{"formula": "α-GaCuO2", "case": "non-spin-polarized", "xc": "DFT (r2SCAN)", "formation enthalpy [eV per atom]": -1.51}
{"formula": "CoSI", "sg": "F-43m", "xc": "r²SCAN+rVV10", "formation enthalpy [eV per atom]": -0.30}
{"formula": "Ga2PdYb", "sg": "Cmcm", "xc": "DFT (r2SCAN)", "mean atomic volume [Å3/atom]": 18.3}
{"formula": "LuFeB4", "sg": "Cmmm", "xc": "DFT (r2SCAN)", "modulus of elasticity in shear [GPa]": 196, "modulus of elasticity [GPa]": 448}
{"formula": "Pt2BaNaAs2", "sg": "P-3m1", "xc": "DFT (r2SCAN)", "net magnetization [μ_B/atom]": 0.00}
{"formula": "Zr2O(PO4)2", "sg": "I4/m", "xc": "DFT (r2SCAN)", "volumetric mass density [g/cc]": 2.39, "formation energy ΔEcp relative to the most competing phases [meV atom⁻¹]": 84, "cohesion energy [eV per atom]": 6.37}
{"formula": "HfCdKF7", "sg": "Cmcm", "xc": "r²SCAN+rVV10", "net magnetization [μ_B/atom]": 0.00}
{"formula": "NaRhO2", "sg": "Fd-3m", "case": "start: r²SCAN", "xc": "G₀W₀@r²SCAN", "minimum direct G0W0 band gap (r2SCAN starting point) [eV]": 3.04, "energy difference between the lowest direct and fundamental quasiparticle gaps (G₀W₀, r²SCAN starting point) [eV]": 0.01, "experiment": "NaRhO2 (R-3m): band gap 1.8 eV (298 K, UV-vis diffuse reflectance)"}
{"formula": "CuKS", "sg": "Pnma", "xc": "DFT (PBEsol)", "formation enthalpy [eV per atom]": -0.72}
{"formula": "GaCoLu2O6", "sg": "P21/c", "xc": "r²SCAN+U", "net magnetization [μ_B/atom]": 0.00}
{"formula": "Fe2LuSi2", "sg": "I4/mmm", "xc": "DFT (PBE)", "mean atomic volume [Å3/atom]": 14.5}
{"formula": "SmZrF7", "sg": "P21", "xc": "DFT (PBE)", "volumetric mass density [g/cc]": 4.12, "formation energy ΔEcp relative to the most competing phases [meV atom⁻¹]": -13}
{"formula": "NaMn2ScO6", "sg": "Pmc21", "xc": "DFT (r2SCAN)", "net magnetization [μ_B/atom]": 0.00}
{"formula": "AlKSi3O8", "sg": "Pna21", "xc": "r²SCAN0", "calculated energy band gap [eV]": 8.02}
{"formula": "Bi2CdEu2", "sg": "Cmc21", "xc": "r²SCAN+rVV10", "volumetric mass density [g/cc]": 8.55, "formation energy ΔEcp relative to the most competing phases [meV atom⁻¹]": -12, "cohesion energy [eV per atom]": 3.10, "N(EF) [per eV per atom]": 0.09}
{"formula": "VRhO4", "sg": "Cmcm", "xc": "DFT (r2SCAN)", "formation enthalpy [eV per atom]": -1.86}